Chevrel-phase Mo6PbS8, biaxially strained by +2.4% in the (0001) plane | PBEsol | volume 18.8 Å³ per atom [measured: unstrained Mo6PbS8 (R-3): volume 18.63 Å³/atom (diffraction)]
orthorhombic C2O6Zr (space group C222, no. 21) | MACE-MPA-0 (machine-learned potential) | volume 12.6 Å³ per atom
monoclinic AlN4ScY2 (space group P2/m, no. 10), at a pressure of 6 GPa | SevenNet-l3i5 (machine-learned potential) | volume 12.1 Å³ per atom
AuGaSeTe (space group P4/mmm) | MACE-MPA-0 (machine-learned potential) | volume 23.2 Å³ per atom